DFT results

Calculations on HfNb3Mo2Ge4 in Amm2 with DFT-r2SCAN yield a volume per atom of 16.5 Å^3/atom. Calculations on FePdS2 in P-6m2 with MACE-MPA-0 (machine-learned potential) yield a volume per atom of 15.3 Å^3/atom. With DFT (LDA), we obtain for C4Cl6 in #12 a volume per atom of 22.1 Å^3/atom. With DFT-HSE06, we obtain for Pb5HgS6 in C2/m (+0.8% biaxial strain in the (001) plane) a volume per atom of 25.9 Å^3/atom. With DFT-r2SCAN, we obtain for La2CuN3 in #71 (+2.4% biaxial strain in the (100) plane) a volume per atom of 15.5 Å^3/atom. Calculations on Rb2CdPbTe4 in #121 with DFT-HSE06 yield a volume per atom of 38.1 Å^3/atom. Calculations on LaBiTe in #129 with DFT-PBEsol yield a volume per atom of 31.4 Å^3/atom. Calculations on ZnAt2 in #186 with rev-vdW-DF2 yield a volume per atom of 34.9 Å^3/atom. Calculations on AgInSe2 in R3m (Pm order with 50% unlike pairs) with MACE-MPA-0 (machine-learned potential) yield a volume per atom of 29.2 Å^3/atom. When AgInSe2 (I-42d) is measured, the volume is 27.00 Å³/atom (diffraction). With DFT (LDA), we obtain for TaP in I41md (-1.5% biaxial strain in the (100) plane) a volume per atom of 14.9 Å^3/atom. Calculations on A15 V3Sn in #223 (-0.5% biaxial strain in the (111) plane) with DFT-r2SCAN yield a volume per atom of 15.0 Å^3/atom. When unstrained V3Sn (Pm-3n) is measured, the volume is 15.23 Å³/atom (diffraction). Calculations on CuNCO in Cm (+2.4% uniaxial strain along [010]) with DFT-PBEsol yield a volume per atom of 13.7 Å^3/atom. Calculations on Na2LaYTe4 in #10 with DFT-r2SCAN yield a volume per atom of 33.3 Å^3/atom. Calculations on Fe3Co3Pt4 in #156 with MACE-MPA-0 (machine-learned potential) yield a volume per atom of 13.5 Å^3/atom. With rev-vdW-DF2, we obtain for HgN3 in #14 (at 0.5 GPa) a volume per atom of 16.1 Å^3/atom. Calculations on Sn5C3Si2 in Imm2 with DFT-r2SCAN yield a volume per atom of 20.6 Å^3/atom. With BEEF-vdW, we obtain for NbRuCo in P63/mmc a volume per atom of 14.0 Å^3/atom. With rSCAN, we obtain for L12 FePd3 (spins ferromagnetic) a volume per atom of 14.4 Å^3/atom. Calculations on Y3C2 in R-3m (-1.6% biaxial strain in the (11-20) plane) with DFT-PBEsol yield a volume per atom of 20.1 Å^3/atom. Calculations on Rh4InAl3 in P4/mmm with DFT-r2SCAN yield a volume per atom of 14.1 Å^3/atom. With CHGNet 0.3.0 (machine-learned potential), we obtain for PbCN2 in #194 a volume per atom of 18.1 Å^3/atom. As measured, PbCN2 (Pna21) has a volume of 15.75 Å³/atom (diffraction). With DFT-PBEsol, we obtain for PdPtB in #10 (+2.25% biaxial strain in the (001) plane) a volume per atom of 12.8 Å^3/atom. Calculations on MoRu4Co3 in #35 (at 1.5 GPa) with PET-OMat-S (machine-learned potential) yield a volume per atom of 12.7 Å^3/atom. Calculations on La6SnPb2 in Amm2 with DFT-r2SCAN yield a volume per atom of 34.3 Å^3/atom. With MACE-MPA-0 (machine-learned potential), we obtain for V8Cr in #139 a volume per atom of 13.0 Å^3/atom. Calculations on La4IrRh3Au2 in #8 (+2.25% uniaxial strain along [100]) with DFT-PBEsol yield a volume per atom of 22.4 Å^3/atom. With PBE0+SOC, we obtain for Li2SiSeO6 in #146 a volume per atom of 9.0 Å^3/atom. With SevenNet-0 (machine-learned potential), we obtain for D019 Fe3Ge in #194 (-2.4% biaxial strain in the (0001) plane) a volume per atom of 11.6 Å^3/atom. Experiment gives unstrained Fe3Ge (P63/mmc) a volume of 12.21 Å³/atom (diffraction). Calculations on Hf2NbS3Te3 in P3m1 (-1% biaxial strain in the (0001) plane) with rev-vdW-DF2 yield a volume per atom of 24.1 Å^3/atom. With DFT-HSE06, we obtain for NbTi2Si2C5 in #156 a volume per atom of 12.1 Å^3/atom. With DFT-HSE06, we obtain for H4MnAs3NS6 in #146 a volume per atom of 18.8 Å^3/atom. Measurements on it find a volume of 17.63 Å³/atom (93 K, diffraction). Calculations on 2H-NbS2 in #194 (-2% uniaxial strain along [11-20]) with r²SCAN+D3(BJ) yield a volume per atom of 18.9 Å^3/atom.